crystal & space group & system & lab value & method & result \\
\hline
ordered Ga$_{1.5}$Al$_{0.5}$O$_3$ & Cm, No. 8 & (010) biaxial strain, ε = -1.5% & Ga1.5Al0.5O3 (alloy, monoclinic beta, C2/m): band gap 5.15 eV (film, XPS energy loss onset) & HSE06@PBE & calculated band gap 4.65 eV \\
RbKSe$_3$ (rubidium potassium selenide) & Cmc2$_1$, No. 36 & - & - & HSE06@PBE & calculated smallest direct gap 1.579 eV \\